First-principles data

Q: What does GGA-PBEsol give for wurtzite InAs [P63mc]?
A: The lowest optical phonon frequency at Γ (imaginary shown as negative) is 36.54 cm^-1.

Q: What does GFN1-xTB (tight binding) give for SiGe₂C [P-4m2] (+1.5% uniaxial strain along [100])?
A: The mean density of states in a window of roughly ±0.2 eV centred on E_F is 0.095 states/eV per atom, the energy relative to the unstrained structure is 1.419 meV/atom and the axial stress under uniaxial loading (tensile positive) is 1.673 GPa.

Task: estimate the r²SCAN result for HfN [P6₃mc].
Answer: atomic volume 14.6 Å³/atom
Experimentally, HfN (Fm-3m) has a volume of 11.53 Å³/atom (diffraction).

Q: What does r²SCAN give for Pt₂NiGe₂ [Amm2]?
A: The mean density of states in a window of roughly ±0.2 eV centred on E_F is 0.399 states/eV per atom.

Task: estimate the revTPSS result for a sheet of Hf4Se3S5 (+2.4% biaxial strain in its plane).
Answer: electron affinity (EA) 5.09 eV

Task: estimate the PET-MAD-S 1.6 (machine-learned potential) result for PdTe₂ [P-3m1] (at 3 GPa).
Answer: atomic volume 23.9 Å³/atom
When PdTe2 (P-3m1) at ambient pressure is measured, the volume is 23.90 Å³/atom (113 K, diffraction).

Q: What does GGA-PBEsol give for ordered In₀.₅Ga₀.₂₅Al₀.₂₅Sb [Pmm2] (+3% uniaxial strain along [010])?
A: The energy relative to the unstrained structure is 5.168 meV/atom and the axial stress under uniaxial loading (tensile positive) is 1.769 GPa.

Q: What does r²SCAN give for WNbO₄ [Cmmm] (+1.5% biaxial strain in the (001) plane)?
A: The mean density of states in a window of roughly ±0.2 eV centred on E_F is 0.463 states/eV per atom.

Q: What does GGA-PBE give for ordered ScVGe₀.₅Si₀.₅ [P4mm]?
A: The net magnetization is 0.15 Bohr magnetons per atom.

Q: What does rev-vdW-DF2 give for Ge₄Bi₃SbTe₁₀ [Pm] (remark: doubtful: the gap is so narrow that the bands may be crossed or inverted)?
A: The theoretical minimum direct energy gap is 0.320 eV.

Q: What does revPBE give for BaPd₂PAs [P4mm]?
A: The mean density of states in a window of roughly ±0.2 eV centred on E_F is 0.367 states/eV per atom.

Task: estimate the GGA-PBE result for RuMoN₂ [P-6m2] (on the lattice of TiMoN2).
Answer: mean density of states in a window of roughly ±0.2 eV centred on E_F 0.810 states/eV per atom and ⟨v_F⟩ 3.260 10⁵ m/s